Hf2O8SiTi (space group Cmm2), -2% isotropic strain within the (001) plane
functional: GGA-PBEsol
remark: without LO-TO splitting
highest phonon wavenumber at q = 0 (without LO–TO splitting): 875 cm-1

MoPd7 (space group I4/mmm), -2.25% biaxial strain in the (100) plane
functional: LDA
near-Fermi-level density of states (DOS, window half-width ≈ 0.2 eV): 0.941 states/eV per atom

ordered Sc4RuZn0.5Cd0.5 (space group I4/mmm), at the lattice parameters of Sc8Ru2ZnCu
functional: GGA-PBEsol
remark: doubtful
near-Fermi-level density of states (DOS, window half-width ≈ 0.4 eV): 1.105 states/eV per atom
maximum site-projected spin moment: 0.206 μ_B

2H-AlCuO2 (space group P63/mmc), +1.6% strain applied along the [11-20] axis
functional: vdW-DF-C09
average volume per atom: 10 A^3/atom
experiment: unstrained AlCuO2 (P63/mmc): volume = 9.99 Å³/atom (diffraction)

Al2B2BiInSb4 (space group Imm2), [001]–[100] shear strain: +1.5%
functional: GGA-PBEsol
near-Fermi-level density of states (DOS, window half-width ≈ 0.2 eV): 0.128 states/eV per atom
energy relative to the unstrained structure: 0.679 meV per atom
stress in shear: 0.574 GPa

O3PbZr (space group Amm2)
functional: HSE06+BSE
reflectivity at 589 nm: 19.10 %
index of refraction at 589 nm: 2.552
experiment: O3PbZr (Pbam): refractive index = 2.18 (at 589 nm, middle principal value)

K2PdSe2 (space group Cmc21)
functional: MACE-MPA-0 (machine-learned potential)
average volume per atom: 29 A^3/atom

CaSe3Ti (space group Pm-3m)
functional: HSE
remark: doubtful: it includes the strain energy of another functional's geometry
E_f: -1.3 eV per atom

BePbSe4Zn2 (space group P3m1)
functional: r²SCAN
E_f: -0.7 eV per atom

Cl4CuSr (space group I4/mcm)
functional: r²SCAN
E_f: -1.7 eV per atom

Be2BiGe2P3 (space group C2)
functional: HSE
calculated Eg (direct): 1.233 eV
hole conductivity effective mass (directional harmonic mean): 0.209 m_e

ordered Mg0.2Hg0.8S0.6Te0.4 (space group R3m)
functional: PET-OMat-S (machine-learned potential)
lowest zone-centre optic mode frequency (negative when imaginary): 15.71 cm-1

ordered In0.25Al0.75S (space group P63mc), (0001) plane strained biaxially by +3%, remaining dimensions unchanged
functional: MS1
calculated Eg (direct): 2.496 eV

F8NiSn2Sr (space group P2/m)
functional: MACE-MPA-0 (machine-learned potential)
average volume per atom: 18 A^3/atom

VO (space group P4/nmm)
functional: OFR2
near-Fermi-level density of states (DOS, window half-width ≈ 0.2 eV): 0.690 states/eV per atom
mean Fermi velocity ⟨vF⟩: 3.710 10⁵ m/s

NiTa3W2 (space group Cm)
functional: MACE-MPA-0 (machine-learned potential)
average volume per atom: 16 A^3/atom

ordered Zn0.2Hg0.8Se0.4Te0.6 (space group Cm)
functional: r²SCAN
E_f: -0.3 eV per atom

Cs2RbAgF6 (space group Fm-3m)
functional: SevenNet-0 (machine-learned potential)
remark: doubtful: the cell is unstable against strain in DFT
aggregate compressional wave velocity VP: 2.906 km/s
aggregate shear-wave velocity VS: 1.301 km/s
Debye temperature from elastic wave velocities: 155.4 K

Au2O4PTl (space group I-42m), at the lattice parameters of KAu2PO4
functional: HSE
calculated Eg (direct): 2.103 eV
median ħω of optical transitions: 7.286 eV

Cu4NiZn2 (space group R3m)
functional: r²SCAN
near-Fermi-level density of states (DOS, window half-width ≈ 0.2 eV): 0.418 states/eV per atom

InCr4NiSe8 (space group F-43m), +1.5% uniaxial strain along [001]
functional: BEEF-vdW
remark: doubtful
near-Fermi-level density of states (DOS, window half-width ≈ 0.4 eV): 0.393 states/eV per atom
degree of spin polarisation around EF: 79.29 %
maximum site-projected spin moment: 3.030 μ_B

Ba2Au5Sb2P (space group P-4m2)
functional: rSCAN
remark: doubtful
near-Fermi-level density of states (DOS, window half-width ≈ 0.2 eV): 0.252 states/eV per atom

BiLa (space group P4/mmm), at 1.5 GPa
functional: LDA
remark: doubtful
mean Fermi velocity ⟨vF⟩: 3.539 10⁵ m/s

CoFeSi (space group P63/mmc)
functional: GGA-PBEsol
average volume per atom: 11 A^3/atom

GeSn2Te3 (space group C2/c)
functional: SevenNet-0 (machine-learned potential)
E_f: -0.2 eV per atom

CdMnSe2 (space group Cm)
functional: HSE
total magnetic moment per atom: 0.0 μB/atom

Al4CO4 (space group Cmc21), +1% [100] uniaxial strain, lateral dimensions fixed
functional: HSE06+BSE
reflectivity at 589 nm: 9.961 %
index of refraction at 589 nm: 1.922
experiment: unstrained Al4CO4 (orthorhombic): refractive index = 2.01 (at 589 nm, greatest principal value)

CoIr3 (space group Pm-3m), (001) plane strained biaxially by +2.4%, remaining dimensions unchanged
functional: r²SCAN
calculated band gap: 0.0 eV

HI2Lu (space group P63/mmc), at the lattice parameters of LaHI2
functional: rev-vdW-DF2
me*: 0.74 m_e

Co2Ni3Pd2 (space group Cm), [010]–[100] shear strain: +4.5%
functional: GGA-PBEsol
mean NN distance: 2.470 Å
shortest Co nearest-neighbour distance: 2.433 Å
longest Co–neighbour distance in the first coordination sphere: 2.634 Å

Cu3Ti3W (space group R3m)
functional: SevenNet-0 (machine-learned potential)
remark: doubtful: it relaxed to a cell whose proportions differ from the given one's by over 8%
Hill-averaged shear modulus GH: 24.70 GPa
aggregate Young's modulus Y (VRH): 69.92 GPa
elastic stiffness coefficient c11: 175.8 GPa
elastic stiffness coefficient c12: 111.4 GPa
elastic stiffness coefficient c13: 114.9 GPa
elastic stiffness coefficient c33: 214.3 GPa

CaLaGdCu6 (space group P6/mmm)
functional: r²SCAN
average volume per atom: 19 A^3/atom